Within HSEsol, ordered Sn0.25Si0.75O2 in Cmmm is found to have a theoretical smallest direct gap of 5.256 eV.
Mg5ZnO6 in Cmmm was studied in DFT (PBEsol), where its theoretical smallest direct gap equals 3.557 eV.
Within PBE0, CuAgAl2Se4 in I-4 ((001)-plane biaxial strain: +2%) is found to have a theoretical smallest direct gap of 2.804 eV.
CdMg3S4 in P3m1 was studied in WC, where its theoretical smallest direct gap equals 2.156 eV.
anti-Ruddlesden-Popper Ca4P2O ((110)-plane biaxial strain: +2.25%) was studied in DFT-LDA, where its theoretical smallest direct gap equals 1.297 eV.
MgZn3SSe2Te in Pm was studied in PBE0, where its theoretical smallest direct gap equals 2.314 eV.
HfZrO4 in Pc (+2.4% uniaxial strain along [010]) was studied in HSE06@PBE, where its theoretical smallest direct gap equals 6.230 eV.
WMo3S4Se4 in P3m1 was studied in r²SCAN+rVV10, where its theoretical smallest direct gap equals 1.131 eV.
Within WC, Cs2LiGaCl6 in Fm-3m (4 GPa) is found to have a theoretical smallest direct gap of 2.617 eV.
SrBaHf2O6 in P4/mmm ((110)-plane biaxial strain: +1.6%) was studied in PBE0@PBE, where its theoretical smallest direct gap equals 6.175 eV.
GaIn6P7 in R3m was studied in HSE06 hybrid DFT, where its theoretical smallest direct gap equals 1.323 eV.
Within rSCAN, argutite (GeO2) (starting from orthorhombic Pnnm) is found to have a theoretical smallest direct gap of 1.917 eV. As measured, GeO2 (P42/mnm) has a band gap of 4.6 eV (rutile, single crystal, spectroscopic ellipsometry).
zinc-blende SiC was studied in r2SCAN meta-GGA, where its theoretical smallest direct gap equals 5.061 eV. In the lab, it shows a smallest direct gap of 6.0 eV (3C, 298 K).
CuAu-ordered Ga0.5Al0.5N in P-4m2 (uniaxial strain ∥ [001]: -3%) was studied in HSE06@PBE, where its theoretical smallest direct gap equals 4.065 eV.
MgZn2O3 in C2/m was studied in PBE0@PBE, where its theoretical smallest direct gap equals 4.176 eV. When MgZn2O3 (alloy, P63mc) is measured, the band gap is 3.99 eV (film, optical transmission).
Within HSE06@PBE, MgZnGe2O6 in R3 (uniaxial strain ∥ [0001]: +1.6%) is found to have a theoretical smallest direct gap of 4.867 eV.